According to optB88-vdW, Fe4STe3 in Pmm2 (-1% isotropic strain within the (100) plane) has a calculated bandgap energy of 0.00 eV.

According to PBE, TaNbAsP in Imm2 (+1.6% isotropic strain within the (001) plane) (remark: doubtful) has an average electron speed at the Fermi level of 3.216 10⁵ m/s.

At the SCAN level, HfVTiN3 in P3m1 (remark: doubtful: it includes the strain energy of another functional's geometry) shows a heat of formation of -1.67 eV per atom.

According to PBE+D3(BJ), Ti2P2As3I3 in Cm ([010] axis strained uniaxially by +1.5%) has a maximum distance from As to its first-shell neighbors of 2.888 Å and a mean ε_trans of -0.524 %.

According to rSCAN, ZrTiN2 in P-6m2 has an average volume per atom of 10.8 A^3/atom.

According to MACE-MPA-0 (machine-learned potential), CuIn2Al3O8 in Cm has a lowest zone-centre optic mode frequency (negative when imaginary) of 59.00 cm-1.

At the PBE+D3(BJ) level, In5Ga3Se5S3 in Pm (+2% isotropic strain within the (001) plane) shows a calculated smallest valence-to-conduction band gap at the same k-point of 0.241 eV.

At the MACE-MPA-0 (machine-learned potential) level, Y2Sc2InN5 in I4mm (+2% isotropic strain within the (001) plane) shows an average volume per atom of 13.6 A^3/atom.

According to SevenNet-l3i5 (machine-learned potential), AgSbO3 in R-3c has a heat of formation of -0.89 eV per atom.

At the PBE level, WAl4 in I4/m (+1.2% biaxial strain in the (100) plane) (remark: doubtful: the cells may differ in a second way, such as a distortion that only some of them made, so their differences needn't come from the stated change) shows an average volume per atom of 15.5 A^3/atom.

At the HSE06@PBE level, KLiS2 in P63/mmc shows a calculated smallest valence-to-conduction band gap at the same k-point of 2.932 eV.

According to PBEsol, CoPt2Ni in Cmmm (+2% biaxial strain in the (010) plane, other dimensions held) has a density of states within about 0.2 eV of the Fermi energy of 1.264 states/eV per atom, an average electron speed at the Fermi level of 2.928 10⁵ m/s, a spin polarisation of the electronic states near the Fermi level of -65.36 %, a largest atomic spin magnetic moment of 2.042 μB, a strain energy per atom of 15.81 meV/atom and an average in-plane normal stress (+ tensile, − compressive) of 10.32 GPa.

According to PBEsol, MgCu2 Laves phase has an average volume per atom of 13.9 A^3/atom. Experiment gives MgCu2 (Fd-3m) a volume of 14.42 Å³/atom (diffraction).

At the SevenNet-0 (machine-learned potential) level, SrPbZr2O6 in I-42m (remark: without LO-TO splitting) shows an ω_max(Γ) of 766 cm-1.

According to PBE+D3(BJ), CdI2-type SnSe2 has an average electron effective mass of 0.26 mₑ. Experiment gives SnSe2 (P-3m1) an electron mass of 0.4 m_e (single crystal, effective mass, n-type, uncertainty 0.2).

At the PET-OMAD-S (machine-learned potential) level, InGa2As3 in I-4m2 ((001) in-plane biaxial strain of +2.4%, no out-of-plane cell relaxation) (remark: without LO-TO splitting) shows an ω_max(Γ) of 232 cm-1.

According to PBEsol, In2ZrN2S2 in P-6m2 (at 8 GPa) has an average volume per atom of 16.7 A^3/atom.

According to PBEsol, ScInSiGeO7 in P1 has a maximum distance from In to its first-shell neighbors of 2.304 Å.

According to PBE, K2TaNbO6 in Fm-3m ((001) in-plane biaxial strain of -2.4%, no out-of-plane cell relaxation) has a calculated bandgap energy of 1.87 eV. In the lab, unstrained KTa0.5Nb0.5O3 (alloy) shows a band gap of 3.6 eV.

At the r2SCAN level, HfMo5CN5 in P3m1 (-3% isotropic strain within the (11-20) plane) shows an average volume per atom of 10.0 A^3/atom.

At the PBEsol level, TiZr2MoB8 in Pmmm shows a density of states within about 0.4 eV of the Fermi energy of 0.252 states/eV per atom.

At the r2SCAN level, GaAlPSb in Pmm2 (+1% isotropic strain within the (010) plane) shows a lowest zone-centre optic mode frequency (negative when imaginary) of 84.68 cm-1.

At the MACE-MPA-0 (machine-learned potential) level, MgMoO3 in Cmcm (remark: doubtful: it relaxed to a cell whose proportions differ from the given one's by over 8%) shows a lowest zone-centre optic mode frequency (negative when imaginary) of -191.0 cm-1.

At the PBEsol level, Lu4Y2O9 in R3 shows a heat of formation of -3.56 eV per atom.

At the PET-MAD-S 1.6 (machine-learned potential) level, Ag2B in P42/mnm shows a heat of formation of 0.79 eV per atom.

According to rev-vdW-DF2, Ga3B3N4P2 in P3m1 (pressurized to 1.5 GPa) has a unit-cell edge length a of 2.807 Å, a c lattice constant of 20.33 Å, a density ρ of 4.304 g cm⁻³, a mean distance to the closest neighbouring atom of 1.877 Å, a shortest bond length from N to its first coordination sphere of 1.621 Å and a maximum distance from N to its first-shell neighbors of 1.866 Å.

At the GLLB-SC level, LiBaGaP2 in I-4m2 ([001] axis strained uniaxially by -1%) shows an average electron effective mass of 0.36 mₑ.

According to PBEsol, HfWO5 in Pmc21 (constrained to the TiWO5 lattice) has a mean distance to the closest neighbouring atom of 1.841 Å and an average nearest-neighbor distance at the 4-coordinate Hf site of 1.949 Å.

At the HSE06@PBE level, MgCd2HgS4 in Cm shows a calculated bandgap energy of 2.07 eV.

According to SCAN, FeTaS2Te2 in P-6m2 (remark: doubtful: it includes the strain energy of another functional's geometry) has a heat of formation of -0.22 eV per atom.

At the PET-MAD-S 1.6 (machine-learned potential) level, Ga4AlAsSb4 in Cm (remark: without LO-TO splitting) shows an ω_max(Γ) of 323 cm-1.

At the PBEsol level, PtIrGeSi in Pm (constrained to the PtNiGeSi lattice) shows a mean distance to the closest neighbouring atom of 2.397 Å and an average nearest-neighbor distance at the 10-coordinate Ir site of 2.595 Å.